Fe5Co [P-3m1] / PBEsol / atomic volume: 11.0 Å3/atom
Mg2Co2Si [P4/mbm] / MACE-MPA-0 (machine-learned potential) / atomic volume: 14.3 Å3/atom
Sc2Zn3Ge [Fmmm] / PBEsol / atomic volume: 16.7 Å3/atom
TaNbSnO6 [C2] / r2SCAN / atomic volume: 13.0 Å3/atom
YCr2CoC [P4/mmm] / HSE06 (remark: doubtful: it relaxed to a cell whose proportions differ from the given one's by over 8%) / atomic volume: 14.9 Å3/atom
ZrNi2Si [P63/mmc] / r2SCAN / atomic volume: 13.7 Å3/atom
Ba3Be3AsP2H3 [R3] / HSE06 / atomic volume: 17.5 Å3/atom
ZnSiO3 [Pnc2] / r2SCAN+D3(BJ)-ATM / atomic volume: 8.6 Å3/atom; vs lab value: ZnSiO3 (C2/c): volume = 11.05 Å³/atom (diffraction)